Simulation summary

## RhNiP (space group P4/nmm), Cu substituting for Ni, 1 in 8
r²SCAN results
remark: doubtful
substitution energy: 1.11 eV

## trigonal BiZnSrH (space group P3m1), (112̄0) surface, 13.5 Å slab
HSE12 results
theoretical band gap: 1.95 eV

## monoclinic In₂TlCsI₄ (space group P2/m), neutral iodine monovacancy (V_I) (next to 1 Cs, 3 In and 2 Tl), cell size N_atoms = 32
WC results
net spin moment of the cell: 0.998 μB
largest spin moment on one atom: 0.253 μB

## monoclinic V₂Ta₃C₅ (space group C2/m), (100) surface, 17.7 Å slab
PBEsol results
theoretical band gap: 0.00 eV

## cubic thorium monoselenide (space group Pm3̄m), (110) surface, 5.1 Å slab
HSEsol results
theoretical band gap: 0.00 eV
observed: bulk ThSe (Fm-3m): band gap = 0 eV (a metal, no gap)

## PtCa₂P, (010)-oriented film, with a thickness of about 9 Å, orientation given in the ordered crystal's own axes
PBEsol results
lattice constant a: 4.280 Å
lattice constant b: 9.769 Å
mean distance to the nearest neighbour: 2.628 Å
height between the outermost atoms: 6.370 Å

## tetragonal Al₂CoRu₂ (space group I4/mmm), (001) surface, 7.0 Å slab
r²SCAN results
density of states within about 0.2 eV of the Fermi level: 0.326 states/eV per atom
spin polarisation near the Fermi level: -9.91 %
largest spin moment on one atom: 2.228 μB
orbital moment of the most magnetic element: 0.072 μB

## monoclinic AlZn₃Pt₄ (space group C2/m), lithium on the zinc site (Li_Zn) (next to 4 Al and 8 Pt), substitution level 1/12
PBEsol results
lattice constant a: 5.655 Å
lattice constant b: 5.656 Å
lattice constant c: 7.523 Å
mean distance from the doped site to its 12 nearest neighbours: 2.678 Å
change in volume per atom: -0.630 %

## hexagonal Pt₂B (space group P6₃/mmc), nickel on the platinum site (Ni_Pt), substitution level 1/16
rVV10 results
substitution energy: 0.13 eV

## Zn₂Y₂Ca, (100)-oriented film, ≈12-Å-thick layer with the outermost Y substituted by Sc, indices in the ordered crystal's lattice basis
PBEsol results
mean distance to the nearest neighbour: 2.846 Å
height between the outermost atoms: 9.832 Å
distance from a replaced site to the nearest atom of the rest of the film: 2.667 Å

## orthorhombic In₂NiY (space group Cmcm)
BLYP results
volume: 22.1 Å³ per atom
observed: volume = 20.52 Å³/atom (diffraction)

## Sr2MgPd3Ge4 (space group P-4m2), neutral Mg-on-Ge antisite (site 1 of 3), 30-atom cell
PBEsol results
density of states within about 0.4 eV of the Fermi level: 0.471 states/eV per atom

## W (space group Pm-3n)
rev-vdW-DF2 results
remark: doubtful
density of states within about 0.2 eV of the Fermi level: 0.311 states/eV per atom

## tetragonal Al₄GaN₅ (space group I4̄), (100) surface, 7.0 Å slab
rev-vdW-DF2 results
theoretical band gap: 0.48 eV

## tetragonal FeMnYGe₂ (space group I4̄m2), (100) surface, 5.8 Å slab
r2SCAN+rVV10 results
net magnetic moment: 1.16 μB per atom

## orthorhombic Sn₃Ge₇ (space group Imm2), neutral germanium monovacancy (V_Ge) (site 3 of 7), Sn-rich environment, 30 atoms per supercell
SOGGA results
remark: doubtful: it includes the strain energy of another functional's geometry
formation energy: 2.34 eV

## orthorhombic RuCo₅Ge₂Si (space group Amm2)
PBEsol+DMFT results
largest lasting moment of a d shell in the paramagnet: 0.726 μB
largest instantaneous moment of a d shell: 1.549 μB
mass enhancement of the quasiparticles: 1.995

## tetragonal Ag₃MnS₄ (space group I4̄2m), (100) surface, 8.4 Å slab
HSE12s results
theoretical band gap: 0.00 eV

## triclinic copper(II) tantalate (space group P1̄), (100) surface, 10.9 Å slab
r²SCAN results
remark: not the ground state
ionization potential: 6.18 eV

## Sc2Ir6B (space group Fm-3m), (111) surface, 9.2 Å film
HSE06 results
density of states within about 0.2 eV of the Fermi level: 0.662 states/eV per atom

## cubic ScBa₂AsO₆ (space group Fm3̄m)
DD-r2SCANH results
theoretical widest gap near the Fermi level: 5.523 eV
theoretical gap between filled and empty levels: 5.523 eV

## rhombohedral AgNa₄Cl₅ (space group R3̄m), (112̄0) surface, 7.9 Å slab
TASK results
electron affinity: 0.70 eV

## tetragonal AlSc₂Y (space group P4mm)
HSEsol results
theoretical band gap: 0.00 eV

## monoclinic PdPtSi (space group Pm), cobalt on the platinum site (Co_Pt) (site 1 of 3), substitution level 1/12
r²SCAN results
lattice constant a: 6.351 Å
lattice constant b: 3.572 Å
lattice constant c: 6.471 Å
mean distance from the doped site to its 4 nearest neighbours: 2.298 Å
change in volume per atom: -1.059 %

## orthorhombic RuUB₄ (space group Cmmm), (010) surface, 14.0 Å slab
WC results
remark: doubtful: it includes the strain energy of another functional's geometry
surface energy: 3.12 J/m²

## orthorhombic CsClF₂ (space group Pnnm)
SCAN+rVV10 results
remark: doubtful: it includes the strain energy of another functional's geometry
formation energy: -1.92 eV per atom

## tetragonal Pd₅YMg₂ (space group I4/mmm), neutral palladium monovacancy (V_Pd) (next to 4 Mg, 6 Pd and 2 Y), supercell size: 32 atoms, reference: pure elements
PBEsol results
formation energy: 1.73 eV

## tetragonal MoV₂TiO₁₀ (space group P4), neutral oxygen monovacancy (v_O) (next to 1 Mo and 1 V), supercell size: 28 atoms, reference: pure elements
r²SCAN results
formation energy: 4.30 eV

## monoclinic Cu₅Co₂ (space group C2/m)
PBEsol results
volume: 11.0 Å³ per atom

## PdAl2 (space group Fm-3m), Mn substituting for Al, 1 in 32
r2SCAN+rVV10 results
spin polarisation near the Fermi level: -0.78 %
net spin moment of the cell: 4.214 μB
largest spin moment on one atom: 4.176 μB

## trigonal AuPdV₂S₄ (space group P3̄m1), tin on the vanadium site (Sn_V), substitution level 1/8
PBEsol results
lattice constant a: 3.197 Å
lattice constant c: 14.97 Å
mean distance from the doped site to its 6 nearest neighbours: 2.497 Å
change in volume per atom: 5.702 %

## tetragonal Rh₅ScMg₄ (space group P4/mmm), (110) surface, 8.8 Å slab
r²SCAN results
density of states within about 0.2 eV of the Fermi level: 0.589 states/eV per atom